First-principles data

Compound; Symmetry; Case; measured; Theory; Remark; Result
tetragonal cadmium(II) fluoride; P4_2/mnm, tetragonal; -; CdF2 (Fm-3m): volume = 13.03 Å³/atom (diffraction); MACE-MPA-0 (machine-learned potential); -; volume 16.3 Å³ per atom
monoclinic Mo2WTiSe6Te2; Cm, monoclinic; +1% biaxial strain in the (100) plane; -; PBE+D3(BJ); -; "longest distance from W to its first shell of neighbours 2.735 Å; strain normal to the (100) plane -0.456 %"
Zn2SnSiO6; P21/c; -; -; rigid-ion Morse (force field); without LO-TO splitting; highest zone-center phonon 860 cm⁻¹
trigonal GaAlP2 (gallium aluminum phosphide); P3m1, trigonal; -; -; PBEsol; -; volume 20.3 Å³ per atom
monoclinic SnWO5 (tin tungsten oxide); Pm, monoclinic; +1.2% uniaxial strain along [100]; -; PBEsol; -; "lattice constant a 3.840 Å; lattice constant b 3.778 Å; lattice constant c 6.713 Å; density 6.601 g/cm³; mean distance to the nearest neighbour 1.895 Å; shortest distance from Sn to its first shell of neighbours 1.948 Å"
orthorhombic FeNiB2 (iron nickel boride); Pmc2_1, orthorhombic; -0.75% uniaxial strain along [100]; -; PBE; -; "energy relative to the unstrained cell 0.578 meV/atom; uniaxial stress, positive in tension -2.370 GPa"
tetragonal Fe2Co3Ni3 intermetallic; P-4m2, tetragonal; -1% biaxial strain in the (001) plane; -; MEAM (force field); -; volume 11.2 Å³ per atom
Zn2SeTe; P3m1; -; -; PET-OMAD-S (machine-learned potential); -; lowest optical phonon at the zone centre (negative if imaginary) 44.48 cm⁻¹